DFT results

## ordered WS₁.₅Te₀.₅ (P3m1)
DFT-PBE results
remark: doubtful: it includes the strain energy of another functional's geometry
formation energy per atom: -0.6 eV/atom

## low cristobalite (SiO₂)
DFT-PBE results
calculated direct band gap: 5.540 eV
experiment: SiO2 (P42/mnm): optical gap = 8.75 eV (single crystal, 290 K, optical absorption threshold)

## ordered Si₀.₁₂₅Ge₀.₈₇₅ (Amm2)
DFT (LDA) results
lowest optical phonon frequency at Γ (imaginary shown as negative): 56.39 cm^-1

## ordered In₀.₅Ga₀.₅Te (I222), at 4 GPa
DFT-r2SCAN results
a-axis lattice constant: 6.816 Å
unit cell dimension b: 7.990 Å
c: 8.043 Å
density: 6.668 g/cm^3
average nearest-neighbor distance: 2.830 Å
minimum nearest-neighbour distance for Ga: 2.639 Å

## BiSbSe₃, ultrathin sheet
DFT-PBE results
IP: 5.7 eV

## PtNiSi (F4̄3m)
DFT-PBE results
formation energy per atom: -0.6 eV/atom

## ordered Ta₀.₅Nb₀.₅MoP₂ (Pmm2)
DFT-r2SCAN results
density of states N(E) averaged over approximately EF ± 0.2 eV: 0.353 states/eV per atom

## Hf₂Ta₃C₅ (R3̄m), uniaxial [11̄00] strain of -1%
RPBE results
V/N: 12 A^3/atom

## Ni₂ZnO₄ (I4₁/a)
HSEsol results
total magnetic moment per atom: 0.3 Bohr magnetons per atom

## ordered Mg₀.₅Zn₀.₅O (P3m1)
DFT-PBEsol results
remark: without LO-TO splitting
highest optical phonon frequency at Γ: 535 cm^-1

## ordered W₀.₂₅Mo₀.₇₅N (P6̄m2)
revPBE results
D(EF): 0.341 states/eV per atom

## matlockite-type BaFI (P4/nmm), -1.5% uniaxial strain along [110]
DFT-r2SCAN results
lowest optical phonon frequency at Γ (imaginary shown as negative): 63.70 cm^-1
relative permittivity εr (electronic contribution, averaged over directions): 3.467
n_avg (long-wavelength limit, mean over directions): 1.862

## RuPdNiSi₆ (P3m1)
r²SCAN+rVV10 results
V/N: 15 A^3/atom

## ScInAl₂O₆ (R3)
DFT-PBEsol results
lowest optical phonon frequency at Γ (imaginary shown as negative): 160.7 cm^-1
relative permittivity εr (electronic contribution, averaged over directions): 4.123
n_avg (long-wavelength limit, mean over directions): 2.030
birefringence (ne − no): -0.071

## BeSc₃PS₄ (P4̄3m)
PET-OMat-S (machine-learned potential) results
V/N: 20 A^3/atom

## ReWS₄ (P6̄m2), with the lattice vectors of TaWS₄
PBE+D3(BJ) results
density of states N(E) averaged over approximately EF ± 0.2 eV: 0.487 states/eV per atom
degree of spin polarisation around EF: 17.22 %
largest atomic spin magnetic moment: 0.424 μB

## Zn2SiMoO7 (Cm)
DFT-PBEsol results
electron effective mass: 4.29 mₑ

## SnSi₆Ge₇ (R3), +1.6% equibiaxial strain in (0001)
SCAN results
electron effective mass: 0.14 mₑ

## GaAl₂P₂As (Imm2), +3% [001]/[100] shear strain
DFT-PBE results
strain energy Es: 3.601 meV per atom
shear stress σs: 1.760 GPa

## RhCuAl₂ (P4/mmm), +2% equibiaxial strain in (001)
DFT-PBEsol results
remark: without LO-TO splitting
highest optical phonon frequency at Γ: 371 cm^-1

## InS (Fm-3m)
DFT-PBE results
density of states N(E) averaged over approximately EF ± 0.2 eV: 0.510 states/eV per atom
mean carrier speed at the Fermi energy: 7.499 10⁵ m/s
ΔE (vs. Pnnm phase): 109.2 meV per atom

## GaB₂N₂P (P3m1)
DFT-PBE results
remark: without LO-TO splitting
highest optical phonon frequency at Γ: 968 cm^-1

## Ni₂PBr (P3m1)
DFT-PBEsol results
density: 5.540 g/cm^3
average nearest-neighbor distance: 2.189 Å
a-axis lattice constant: 3.420 Å
c: 6.755 Å
avg. NN distance at the Br site (4 neighbors): 2.380 Å

## Mg₄Ni₆O₁₃ (Fmm2)
DFT-r2SCAN results
largest atomic spin magnetic moment: 1.860 μB